First-principles data

HfZrNb2Ge2 (space group I4mm) by r²SCAN+SOC -> theoretical band gap 0.0 eV
BaSrCaMoO6 (space group F-43m) by GGA-PBEsol -> theoretical band gap 2.1 eV
V2MoCr (space group F-43m) by HSE03 -> theoretical band gap 0.0 eV
Rb2InBiI6 (space group R3), at 3 GPa by DSH -> theoretical band gap 1.7 eV
B1 ZnTe by r²SCAN+SOC -> theoretical band gap 0.0 eV; vs observed: ZnTe (F-43m): band gap 2.26 eV
LuTaO4 (space group P2/c), +2.4% uniaxial strain along [010] by optB88-vdW (remark: doubtful: the k-points may have missed a band edge, or a crossing of bands) -> theoretical band gap 4.4 eV
SrHfV2O8 (space group C2/m), +1.5% uniaxial strain along [001], other dimensions held by r²SCAN0 -> theoretical band gap 5.6 eV
NiSnF6 (space group R-3) by vdW-DF-C09 (remark: doubtful: it relaxed to a cell whose proportions differ from the given one's by over 8%) -> theoretical band gap 1.3 eV
Mg2HgZnSe4 (space group P-4m2) by GGA-PBEsol -> theoretical band gap 1.0 eV
InGaPoSe2 (space group Cc) by DSH -> theoretical band gap 2.2 eV
Th2NSbO (space group P3m1) by LAK -> theoretical band gap 0.2 eV
CrCuAl (space group P4/nmm) by BEEF-vdW -> theoretical band gap 0.0 eV
Mg3CdGe8 (space group R-3m) by GGA-PBEsol -> theoretical band gap 0.0 eV
ZnN2 (space group C2/m), on the lattice of HgN2 by PBEsol+U (remark: doubtful: the gap is so narrow that the bands may be crossed or inverted) -> theoretical band gap 0.0 eV
hexagonal ZnSe, -0.5% uniaxial strain along [11-20] by HSE06 -> theoretical band gap 2.4 eV; vs observed: unstrained ZnSe (wurtzite, P63mc): band gap 2.8 eV
CaMg5P4 (space group P-3m1), +0.8% biaxial strain in the (0001) plane by DD-r²SCANH -> theoretical band gap 2.2 eV